Computed values

When Zr2Co3Ni [R-3m, rhombohedral] is calculated with r2SCAN, the average volume per atom is 14.0 Å^3/atom.
We ran r²SCAN+rVV10 on RaPtI6 [C2/c, monoclinic] and found that its density is 6.61 g cm⁻³, its formation energy ΔEcp relative to the most competing phases is 2 meV/atom and its cohesive energy of the solid is 2.94 eV per atom.
When cubic K2PdBr6 is calculated with r²SCAN+rVV10, the net magnetization is 0.00 μB per atom.
When Tb2SnS5 [Pbam, orthorhombic] is calculated with r2SCAN, the average volume per atom is 20.9 Å^3/atom. Measurements on it find a volume of 20.64 Å³/atom (293 K, diffraction).
We ran r²SCAN linear response, Monte Carlo on CsCoFeO4 [I-4, tetragonal] (transition: Curie) and found that its Curie point from linear-response theory is 1580 K.
We ran r²SCANh on Ca2P3Cl [C2/c] and found that its net magnetization is 0.00 μB per atom.
When NaYCu2O4 [P4/mmm, tetragonal] is calculated with r2SCAN, the average volume per atom is 11.5 Å^3/atom.
We ran r²SCAN+rVV10 on Au2PbP2 [Cmcm, orthorhombic] and found that its computed bandgap is 0.00 eV.
We ran PBE on PbSO4 [I41/a] and found that its density is 6.05 g cm⁻³, its formation energy ΔEcp relative to the most competing phases is 49 meV/atom and its cohesive energy of the solid is 4.48 eV per atom. Measurements on PbSO4 (Pnma) find a cohesive energy of 2390.4 kJ/mol (298.15 K, atomisation enthalpy at 298 K). Measurements on PbSO4 (orthorhombic, Pnma) find a density of 6.29 g/cm³ (298 K).
When Rb2O2 [Immm, orthorhombic] is calculated with derived from G₀W₀@HSE06, the one-shot GW bandgap correction ΔEg on top of HSE06 is 1.63 eV.
We ran r2SCAN on TiF2 [Fm-3m] and found that its net magnetization is 0.00 μB per atom.
When TiBr2 [P-3m1, trigonal] is calculated with r²SCANh, the E_f is -1.54 eV per atom. Experimentally, it has a formation enthalpy of -405.4 kJ/mol, or -1.401 eV/atom (298.15 K).